Simulation summary

Task: estimate the DFT (LDA) result for NaZnAs [P4/nmm] ((001) in-plane biaxial strain of +2.25%).
Answer: E(ε) − E(0) 6.837 meV per atom and average in-plane stress (tensile positive) 2.425 GPa

When unstrained LiFeP2O7 (P21) is measured, the ordered moment is 4.6 μB (for Fe, at 1.5 K).
Task: estimate the DFT-PBEsol result for LiFeP₂O₇ [P2₁] (under uniaxial strain of -3% in the [001] direction) (remark: not the ground state).
Answer: maximum local spin moment 3.988 Bohr magnetons